First-principles data

## willemite-II Si3N4, +0.75% uniaxial strain along [111]
HSE06@PBE results
calculated smallest direct gap: 5.676 eV
experiment: unstrained Si3N4 (c (cubic), Fd-3m): band gap 4.8 eV

## low quartz (SiO2), +1% biaxial strain in the (0001) plane
PET-OMAD-S+D3(BJ) (machine-learned potential) results
E_strain: 0.618 meV per atom
mean biaxial stress (tension positive): 0.795 GPa

## LaAl2ScO6 in P3m1, No. 156
WC results
average electron effective mass: 0.43 mₑ

## MgCdAs2O7 in C2, No. 5
PBE+D3 results
cell volume per atom: 13.3 Å³/atom

## MgSc2Ga2 in P4/mbm, No. 127, +0.5% biaxial strain in the (001) plane
GGA-PBEsol results
density of electronic states g(E) within roughly 0.2 eV on either side of the Fermi level: 0.740 states/eV per atom
E_strain: 0.115 meV per atom
mean biaxial stress (tension positive): 0.301 GPa

## CdHgAsBr in R3m, No. 160
r²SCAN results
formation energy: -0.33 eV/atom

## HfTiN2Cl2 in Pmm2, No. 25
SevenNet-0+D3(BJ) (machine-learned potential) results
remark: without LO-TO splitting
highest optical phonon frequency at Γ: 605 1/cm

## Pt2Si in P-62m, No. 189
GGA-PBEsol results
cell volume per atom: 14.4 Å³/atom
experiment: Pt2Si (I4/mmm): volume 15.49 Å³/atom (diffraction)